DFT results

According to r²SCAN+rVV10, titanium vanadium chloride (TiV₂Cl₆) [C2/m] has a total magnetic moment per atom of 0.00 μB/atom.
At the DFT (r2SCAN) level, NdTc2Si2 [I4/mmm] shows a formation energy per atom of -0.63 eV atom⁻¹.
According to DFT (r2SCAN), the Sc-Os-Ga-Al compound ScOsGaAl [P4/nmm] has a V/N of 15.3 Å³/atom.
At the DFT (r2SCAN) level, cesium potassium gold fluoride (Cs₂KAuF₆) [P4/m] shows a computed E_g^dir of 1.07 eV.
As measured, Mn0.5Cr0.5O2 (alloy, orthorhombically distorted rutile, CaCl2 type, Pnnm) has a saturation moment per atom of 0.107 μB. At the r²SCANh level, manganese chromium oxide (MnCrO₄) [Pca2₁] shows a total magnetic moment per atom of 0.83 μB/atom.
At the r²SCAN+rVV10 level, GaAsO₃ [P1̄] shows a ρ_calc of 4.25 g cm⁻³, an energy relative to the most stable decomposition products of 78 meV/atom and a cohesive energy (E_coh) of 4.57 eV atom⁻¹.
According to DFT (r2SCAN), lithium thallium copper fluoride (Li₂TlCuF₆) [R3̄] has a computed E_g^dir of 1.43 eV.
At the r²SCAN+U level, Ba2MnNbO6 [C2/c] shows a ρ_calc of 6.40 g cm⁻³ and an energy relative to the most stable decomposition products of 2 meV/atom.
At the DFT (r2SCAN) level, WFe4CoAl4 [P4/mmm] shows a ρ_calc of 8.15 g cm⁻³, a cohesive energy (E_coh) of 4.79 eV atom⁻¹ and an electronic density of states at the Fermi level N(E_F) of 0.379 per eV per atom.
According to DFT (r2SCAN), the Zr-Ni-Ga compound ZrNiGa [P6̄2m] has a bulk elastic modulus of 154 GPa.
According to hybrid DFT (HSE06), sodium lithium oxide (Na₇LiO₄) [Pm] has a computed band gap E_g of 3.79 eV.
According to DFT (r2SCAN), vanadium chromium silicide (VCr₂Si) [Fm3̄m] has a maximum local moment m_max of 2.02 μB, a saturation magnetization of 0.71 T and a Fermi-level spin polarization magnitude of 99 %.
At the DFT-PBE level, NpOs2Si2 [I4/mmm] shows a V/N of 16.8 Å³/atom.
At the G0W0 with the Bethe-Salpeter equation (from r²SCAN) level, cesium rubidium bromide (CsRbBr₂) [R3̄m] shows a computed optical band gap (G0W0-BSE) of 6.41 eV, a G0W0-BSE energy of the first direct exciton of 6.41 eV and a computed excitonic binding energy entering the optical bandgap of 0.88 eV.
Experimentally, ZrS3 (P21/m) has a smallest direct gap of 2.57 eV (ZrSe3 type, single crystal, E perpendicular to b, optical absorption) and a density of 3.66 g/cm³ (monoclinic, 298 K). According to HSEsol, ZrS3 [P21/m] has a computed E_g^dir of 1.94 eV, a ρ_calc of 3.74 g cm⁻³ and an energy relative to the most stable decomposition products of -110 meV/atom.
At the DFT (r2SCAN) level, the Gd-Ni-Ir compound GdNiIr₄ [P6̄m2] shows a V/N of 16.6 Å³/atom.
According to DFT (r2SCAN), lithium calcium gold germanide (LiCaAuGe) [F4̄3m] has a V/N of 19.9 Å³/atom.
According to DFT (r2SCAN), the Pt-Sn compound Pt₂Sn₃ [P6₃/mmc] has a bulk elastic modulus of 119 GPa.
At the DFT (r2SCAN) level, the Li-Sm-Sn compound Li₄Sm₃Sn₄ [Immm] shows a ρ_calc of 6.20 g cm⁻³, an energy relative to the most stable decomposition products of -18 meV/atom and an electronic density of states at the Fermi level N(E_F) of 0.22 per eV per atom.
At the DFT (r2SCAN) level, Tb2Ni3Sb4 [P-4m2] shows a V/N of 21.0 Å³/atom.
At the DFT-PBEsol level, lithium chromium oxide (Li₂CrO₄) [I4̄2d] shows a total magnetic moment per atom of 0.00 μB/atom.
At the DFT (r2SCAN) level, the Sc-Ru-Al compound Sc₂RuAl₃ [P6₃/mmc] (remark: the magnetic order is undecided) shows a total magnetic moment per atom of 0.07 μB/atom.
At the DFT (r2SCAN) level, Na₆BiH₂Br [Fm3̄m] shows a r2SCAN electronic dielectric constant of 4.81.
At the DFT (r2SCAN) level, WReB [Fmmm] shows a ρ_calc of 17.78 g cm⁻³, a cohesive energy (E_coh) of 7.48 eV atom⁻¹ and an electronic density of states at the Fermi level N(E_F) of 0.555 per eV per atom.
According to DFT-PBE, NaFe(SeO₄)₂ [C2/m] has a maximum local moment m_max of 3.75 μB, a saturation magnetization of 0.00 T and an E(lowest non-FM order) − E(FM) of -26 meV per magnetic atom.
According to DFT (r2SCAN), hafnium platinum arsenide (Hf₆Pt₂As) [P6̄2m] has a total magnetic moment per atom of 0.00 μB/atom.
According to hybrid DFT (HSE06), LuOBr [P4/nmm] has a computed E_g^dir of 5.50 eV.
Measurements on LaCoAl4 (Pmma) find a volume of 18.40 Å³/atom (diffraction). At the DFT (r2SCAN) level, LaCoAl4 [Pmma] shows a V/N of 18.1 Å³/atom.
At the DFT (r2SCAN) level, TiV₂B₄C [P6₃/mmc] shows a formation energy per atom of -0.81 eV atom⁻¹.
Experiment gives Hf2SnC (P63/mmc) a density of 11.8 g/cm³. At the DFT (r2SCAN) level, Hf₂SnC MAX phase shows a ρ_calc of 11.69 g cm⁻³, an energy relative to the most stable decomposition products of -24 meV/atom, a cohesive energy (E_coh) of 6.73 eV atom⁻¹ and an electronic density of states at the Fermi level N(E_F) of 0.37 per eV per atom.
According to DFT (r2SCAN), thallium cadmium gallium telluride (TlCd₂GaTe₄) [Ama2] has a formation energy per atom of -0.45 eV atom⁻¹.
Experiment gives Ca2SnS4 (orthorhombic) a band gap of 2.32 eV. According to r²SCANh, Ca2SnS4 [Pnma] has a computed band gap E_g of 3.51 eV.